DFT (PBEsol) gives a copper substitutional on cadmium (site 1 of 6) in ordered CdS$_{0.5}$Se$_{0.5}$ (No. 6) (1-in-12 replacement) (remark: doubtful) a net spin moment of the cell of 0.489 μB and a largest spin moment on one atom of 0.143 μB.
hybrid DFT (HSE06) gives an indium substitutional on aluminum in Rh$_2$PtAl (No. 119) (1-in-8 replacement) a density of states within about 0.4 eV of the Fermi level of 0.719 states/eV per atom.
hybrid DFT (HSE06) predicts that the (110) surface of Ga2GeSe (I-42d) (10.1 Å film) has a mean distance to the nearest neighbour of 2.460 Å, a distance between the film's outermost nuclei of 9.061 Å and a shortest distance between two atoms of 2.419 Å.
HSEsol predicts that a sheet of Si$_2$Se (No. 63) (1-layer) has a computed band gap of 0.66 eV.
hybrid DFT (HSE06) predicts that a neutral germanium vacancy (site 1 of 2) in Ge (No. 136) (supercell size: 48 atoms, reference: pure elements) (remark: doubtful: it includes the strain energy of another functional's geometry) has a defect formation energy of 3.73 eV.
DFT (PBEsol) gives Rb2NaRhCl6 (P-3m1) an energy of formation of -1.49 eV/atom.
HSEsol predicts that La$_3$NiCu$_3$ (No. 2) has a density of states within about 0.4 eV of the Fermi level of 0.536 states/eV per atom.
Experiment gives VO2 (P21/c) a volume of 9.84 Å³/atom (diffraction). hybrid DFT (HSE06) predicts that VO2 (C2/m) has a volume of 10.3 Å³/atom.